Computed values

At the r2SCAN+rVV10 level, Cs2 Mg1 Si1 Te4 (space group P2/c) shows a ρ of 4.22 g cm⁻³ and a cohesion energy of 3.18 eV/atom.
At the HSE06 level, Bi1 O3 Y3 (space group Pm-3n) shows a calculated band gap of 1.31 eV.
At the r²SCAN level, La1 Ni1 P2 Pd1 (space group P4/nmm) shows a ρ of 7.32 g cm⁻³, a formation energy with respect to competing phases of -11 meV per atom, a cohesion energy of 4.99 eV/atom and a density of states at the Fermi level of 0.36 per eV per atom.
At the r²SCAN level, Ba1 N6 Nb1 W2 (space group P6_3/mcm) (remark: the magnetic order is undecided) shows a magnetic moment of 0.28 μ_B/atom.
At the r2SCAN+rVV10 level, Ru1 Si1 Te1 (space group P2_1/c) shows a bulk modulus K of 123 GPa.
According to r²SCAN, LaPtGa2 (space group Cmcm) has a bulk modulus K of 89 GPa.
According to r²SCAN, O1 Zn1 (space group Pmmn) has an ion-clamped dielectric constant (r²SCAN) of 4.47. In experiments on O1 Zn1 (wurtzite, P63mc), the electronic permittivity is 3.75.
According to r²SCAN, B4 Bi1 O12 Sc3 (space group R3) has a formation enthalpy of -2.95 eV/atom.
At the r²SCAN level, Ag3 In4 O8 (space group P2/m) (remark: the magnetic order is undecided) shows a magnetic moment of 0.03 μ_B/atom.
According to r2SCAN+rVV10, corundum-type Mg4Nb2O9 has an elongation of the crystal's equilibrium form of 1, a particle flatness (Wulff model) of 1.08, a surface area fraction of the dominant form on the equilibrium crystal shape of 31 %, a weighted surface energy of the Wulff shape of 1.50 J m⁻², a formation energy of a 5-nanometer particle of -2.920 eV/atom and a Wulff shape sphericity Ψ of 0.94.
According to r²SCAN, a (101)-oriented Ga2 Ni1 surface (space group I4/mmm) (no spin) has a surface energy per unit area of 1.44 J m⁻².
According to r2SCAN+rVV10, C3 Sc4 (space group R-3m) has a bulk modulus K of 111 GPa. Experiment gives C3 Sc4 (I-43d) a bulk modulus of 157 GPa.
According to r²SCAN, Fe4 Si2 Zr1 (space group Pnnm) (remark: the magnetic order is undecided) has a largest site-resolved magnetic moment of 2.58 Bohr magnetons, a μ0M of 1.15 T, an unsigned degree of spin polarisation at EF of 3 % and a lowest energy among non-FM spin configurations, referenced to FM of 3 meV per magnetic atom.
At the r²SCAN level, MnTi2N3 (space group I4/mmm) shows a formation enthalpy of -1.48 eV/atom.
According to r2SCAN+rVV10, C3 Nb4 (space group C2/c) has a magnetic moment of 0.00 μ_B/atom.
According to HSE06 with spin-orbit coupling where it matters, at 300 K, RaIn2Te4 (space group Cccm) (carriers: holes) has a m*_DOS,h (HSE06) of 0.53 m_0.
At the r²SCAN level, Cs1 Sc2 Te2 Th1 (space group P4/mmm) shows a ρ of 6.42 g cm⁻³, a formation energy with respect to competing phases of 60 meV per atom, a cohesion energy of 4.15 eV/atom and a density of states at the Fermi level of 0.65 per eV per atom.
At the HSE06 level, As2 Ca1 Fe4 O24 S4 (space group Fddd) shows a calculated band gap of 3.19 eV.
According to HSE06, In1 N1 Nd1 Sb1 (space group P6_3mc) (remark: 4f levels left out) has a calculated smallest valence-to-conduction band separation at the same k-point of 1.45 eV and a calculated Eg^SOC of 0.88 eV.
At the r²SCAN level, a (211)-oriented Fe6 Mn1 Si1 surface (space group Pm-3) shows an electron work function of 4.23 eV.
At the HSE06, as a correction to r2SCAN+rVV10 level, a (100)-oriented Cl4 Hg1 Li2 surface (space group Fd-3m) (remark: about 0.5 eV more on a face of like energy) shows an IP (HSE06) of 8.18 eV and an electron affinity (EA) from the HSE06 hybrid functional of 4.41 eV.
According to r²SCAN, As2 Rh2 Tl1 (space group I4/mmm) (face: (0 0 1)) has a relative area of the {001} form in the equilibrium morphology of 68 %.
At the r2SCAN+rVV10 level, O3 Te1 Zr2 (space group P2_1/c) shows a ρ of 6.26 g cm⁻³, a formation energy with respect to competing phases of 28 meV per atom and a cohesion energy of 6.92 eV/atom.
At the HSE06 level, As1 Li1 S4 Zn1 (space group I-4) shows a calculated smallest valence-to-conduction band separation at the same k-point of 3.41 eV and a calculated Eg^SOC of 3.12 eV.
At the r2SCAN+U level, Ba5Mo4O16(AsO4) (space group P-1) shows a ρ of 4.87 g cm⁻³ and a formation energy with respect to competing phases of 41 meV per atom.
At the r²SCAN level, Ba1 N4 Zr3 (space group R-3m) shows a magnetic moment of 0.00 μ_B/atom.
According to r2SCAN+rVV10, Cs2 Mn1 Se2 (space group P2/m) has a weighted surface energy of the Wulff shape of 0.19 J m⁻², a surface area fraction of the dominant form on the equilibrium crystal shape of 31 % and a particle flatness (Wulff model) of 1.02.
At the r²SCAN level, Al2 Ca2 N4 Sr1 (space group C2) shows a modulus of elasticity in shear of 68 GPa and a modulus of elasticity in tension of 171 GPa.
According to r2SCAN+U, Ni6 O9 V2 (space group R-3) has a largest site-resolved magnetic moment of 1.66 Bohr magnetons, a μ0M of 0.00 T and a lowest energy among non-FM spin configurations, referenced to FM of -41 meV per magnetic atom.
At the an optimally tuned hybrid (PBE-based) level, Cs1 Cu1 S1 Se2 Zr1 (space group Cmcm) shows a tuned amount of Fock exchange in the short range of 29.9 % and a WF spread Ω for the orbital used to tune the hybrid of 3.10 Å².
At the r²SCAN level, Ag2 Nb13 S24 (space group P3m1) shows a formation enthalpy of -1.21 eV/atom.
According to r²SCAN, Al6 Ba3 F2 In6 O32 Si6 (space group P-1) has a modulus of elasticity in shear of 37 GPa and a modulus of elasticity in tension of 97 GPa.